1. N3S4Cl (P21/m): DFT-HSE06 computed least direct gap 2.44 eV
2. CrPS3 (C2/m): r2SCAN+rVV10 net moment 0.00 μB/atom
3. RbTlPbS2 (#11): r2SCAN+rVV10 energy of formation -0.81 eV/atom
4. manganese molybdate (#216): DFT-PBE volume 27.1 Å³/atom; vs expt.: MnMoO4 (C2/m): volume 14.23 Å³/atom (diffraction)
5. Mo3S4Br4 (R3m): DFT-HSE06 computed band gap 2.22 eV
6. RuBe3 (#194): DFT-r2SCAN volume 9.3 Å³/atom
7. TlAuSe (#12): r2SCAN+rVV10 volume 27.6 Å³/atom
8. YNiSb2 (#129): DFT-r2SCAN density 7.29 g/cm³, energy above competing phases 73 meV/atom, cohesive energy 4.22 eV/atom, states at Fermi level 0.55 per eV per atom